First-principles data

* BWO (#41): r²SCAN E<sub>f</sub> -1.84 eV per atom [measured: Bi2WO6 (Pca21): formation enthalpy = -1441 kJ/mol (oxide-melt solution calorimetry)]
* Ni21In2P6 (Fm-3m): r²SCAN E<sub>f</sub> -0.41 eV per atom
* LiCoV<sub>4</sub>O<sub>8</sub> (#44): r²SCAN+U E<sub>f</sub> -2.35 eV per atom
* BiSb<sub>2</sub>O<sub>6</sub> (#15): r²SCAN E<sub>f</sub> -1.51 eV per atom
* GaCr<sub>2</sub>O<sub>5</sub> (#63): r²SCAN+rVV10 E<sub>f</sub> -2.21 eV per atom
* Hf<sub>13</sub>Ta<sub>2</sub>WC<sub>9</sub>N<sub>7</sub> (#123): r²SCAN E<sub>f</sub> -1.36 eV per atom
* Sr3GeN3 (R-3): r²SCAN E<sub>f</sub> -0.80 eV per atom
* La<sub>6</sub>AgBi<sub>5</sub> (#12): r²SCAN E<sub>f</sub> -1.07 eV per atom
* Y<sub>3</sub>VO<sub>6</sub> (#148): r²SCAN+U E<sub>f</sub> -3.60 eV per atom
* Ta<sub>16</sub>CuS<sub>4</sub> (#111): r²SCAN E<sub>f</sub> -0.34 eV per atom
* Cu<sub>2</sub>HfI<sub>6</sub> (#12): r²SCAN+D4 E<sub>f</sub> -0.65 eV per atom
* CaAgGe (#62): r²SCAN E<sub>f</sub> -0.49 eV per atom
* La3Ru4Ge4 (I4/mmm): r²SCAN E<sub>f</sub> -0.74 eV per atom
* Zr<sub>6</sub>N<sub>7</sub>Te<sub>2</sub> (#164): r²SCAN E<sub>f</sub> -1.60 eV per atom
* Ac<sub>2</sub>ZnO<sub>4</sub> (#62): HSE06 E<sub>f</sub> -2.87 eV per atom
* Ti<sub>7</sub>TeO<sub>16</sub> (#1): r²SCAN E<sub>f</sub> -2.99 eV per atom
* In<sub>8</sub>AsP<sub>7</sub> (#6): r²SCAN+rVV10 E<sub>f</sub> -0.35 eV per atom
* Co5Au2Ga2 (I4/mmm): r²SCAN E<sub>f</sub> 0.00 eV per atom
* GdYBi<sub>16</sub>As<sub>6</sub>Te<sub>18</sub> (#1): r²SCAN+rVV10 E<sub>f</sub> -0.28 eV per atom
* Ta<sub>18</sub>W<sub>12</sub>TlIn<sub>5</sub> (#25): r²SCAN E<sub>f</sub> -0.05 eV per atom
* BaB<sub>2</sub>C<sub>5</sub> (#38): r²SCAN+rVV10 E<sub>f</sub> -0.24 eV per atom
* Sc<sub>8</sub>Ti<sub>13</sub>C<sub>19</sub> (#143): r²SCAN E<sub>f</sub> -0.77 eV per atom
* Pd<sub>5</sub>Tl<sub>2</sub>Ge (#55): r²SCAN E<sub>f</sub> -0.29 eV per atom
* orthorhombic GeKNaO₅Ti (#67): r²SCAN E<sub>f</sub> -2.38 eV per atom
* Ba4MgZnTe2O12 (R-3m): r²SCAN+rVV10 E<sub>f</sub> -2.45 eV per atom
* SnIr2Te2S (P21): r²SCAN+rVV10 E<sub>f</sub> -0.44 eV per atom
* Cs<sub>2</sub>Ge<sub>2</sub>SiO<sub>7</sub> (#2): r²SCAN+rVV10 E<sub>f</sub> -2.24 eV per atom
* Ba3(O2)4 (P21/m): r²SCAN E<sub>f</sub> -1.67 eV per atom
* NaIn<sub>2</sub>Ga (#62): r²SCAN+rVV10 E<sub>f</sub> -0.17 eV per atom
* Sc<sub>6</sub>Hf<sub>2</sub>N<sub>7</sub> (#164): r²SCAN E<sub>f</sub> -2.02 eV per atom
* Ti<sub>3</sub>PtAuC<sub>2</sub> (#10): revTPSS E<sub>f</sub> -0.78 eV per atom
* Mg<sub>3</sub>WO<sub>6</sub> (#146): r²SCAN E<sub>f</sub> -2.78 eV per atom